DFT results

LDA predicts that a freestanding sheet of LiFeI4 has a total magnetic moment per atom of 0.00 Bohr magnetons per atom. PBE gives Cs2AgInCl6 double perovskite a lattice parameter a of 10.65 angstrom, a ρ_calc of 3.852 g/cc, an avg. NN distance rNN of 2.828 angstrom, a minimum first-shell distance around Cl of 2.569 angstrom and a longest Cl–neighbour distance in the first coordination sphere of 2.758 angstrom. In experiments on it, a = 10.47 Å (cubic double perovskite (elpasolite), 300 K, powder XRD). PBE predicts that LaTiGe3 (P6_3/mmc, #194) has a mean density of states in a window of roughly ±0.2 eV centred on EF of 0.266 states/eV per atom. rev-vdW-DF2 gives ordered Ga0.5Al0.5P0.5Sb0.5 (R3m, #160) a ρ_calc of 4.125 g/cc, an avg. NN distance rNN of 2.459 angstrom, a lattice parameter a of 4.136 angstrom, a c lattice constant of 20.33 angstrom and a mean bond length between the P site and its 4 nearest neighbours of 2.461 angstrom. PBE predicts that SiSn (Cm) has an atomic volume of 28.2 Å3/atom. rev-vdW-DF2 predicts that ordered SrZr0.5Ti0.5O3 (I4/m, #87) (-0.75% uniaxial deformation along [110]) (remark: doubtful) has a hole conductivity effective mass (directional harmonic mean) of 1.899 m_e. PBEsol predicts that NiCu7 (C2/m) (-1.2% biaxial strain in the (001) plane) has an atomic volume of 11.1 Å3/atom. PBEsol+SOC predicts that Cu2ZrP2 (P-3m1, #164) (+1.2% uniaxial deformation along [0001]) has a mean density of states in a window of roughly ±0.2 eV centred on EF of 0.150 states/eV per atom. PBE predicts that LuAlO3 (R3c, #161) (in the unit cell of InAlO3) has a hole conductivity effective mass (directional harmonic mean) of 1.753 m_e. PBEsol predicts that MnFe2NiB2 (Fmm2, #42) (+1.8% [100]/[010] shear strain) has a mean density of states in a window of roughly ±0.2 eV centred on EF of 0.633 states/eV per atom, a degree of spin polarisation around EF of 9.51 %, a maximum site-projected spin moment of 1.931 μ_B, an energy relative to the unstrained structure of 1.345 meV/atom and a tangential stress of 2.753 GPa. PBE0@PBE gives ordered LiTa0.5Nb0.5O3 (R3, #146) a calculated direct band gap of 6.161 eV. PET-OMat-S (machine-learned potential) gives CaCoF4 (Cmmm) an isotropic shear modulus μ (Hill approximation) of 28.79 GPa and a Young's modulus E in the Hill approximation of 77.03 GPa. PET-OMat-S (machine-learned potential) predicts that ordered Ta0.5Nb0.5N (P-6, #174) ((0001) biaxial strain, ε = -1.6%) has an energy relative to the unstrained structure of 12.02 meV/atom and an average of the two in-plane principal stresses (tension taken as positive) of -10.47 GPa. LDA gives ScHF (F-43m, #216) an atomic volume of 10.1 Å3/atom. vdW-DF-cx predicts that Hf2ZrSiO8 (I-4m2, #119) ((001) biaxial strain, ε = -1.5%) has a calculated direct band gap of 4.202 eV. PBE0@PBE gives ordered InGa0.5Al0.5O3 (Cm, #8) a calculated band gap Eg of 4.09 eV. PBE gives NaLiBa2Sb2 (P-62m) (on the lattice of NaLiBa2Bi2) an avg. NN distance rNN of 3.341 angstrom and a mean bond length between the Sb site and its 9 nearest neighbours of 3.478 angstrom. PBEsol predicts that Mg4GeSiO8 (F-43m) has a frequency of the lowest Γ-point optical mode (negative values denote imaginary frequencies) of 198.9 cm⁻¹, a mean electronic dielectric constant ε∞ of 3.212, a mean long-wavelength refractive index of 1.792 and an optical birefringence (extraordinary minus ordinary) of 0.000. PBEsol gives CrMoN2 (Cm, #8) an atomic volume of 8.9 Å3/atom. PBE+U gives Ni4TiGeO8 (F-43m, #216) an atomic volume of 10.4 Å3/atom. PBE predicts that TaMo2 (Fmmm, #69) ((001) biaxial strain, ε = +1.5%) has a mean density of states in a window of roughly ±0.2 eV centred on EF of 0.546 states/eV per atom, an energy relative to the unstrained structure of 7.931 meV/atom and an average of the two in-plane principal stresses (tension taken as positive) of 5.038 GPa. PBE+D3(BJ) predicts that ZnCu2P2 (I4/mmm, #139) has a mean density of states in a window of roughly ±0.2 eV centred on EF of 0.311 states/eV per atom. LDA gives ordered PbS0.25Se0.75 (P4/mmm, #123) an atomic volume of 26.7 Å3/atom. revPBE+D3(BJ) predicts that KF (Fm-3m) (+1% uniaxial strain along [001]) (remark: doubtful) has a hole conductivity effective mass (directional harmonic mean) of 2.926 m_e.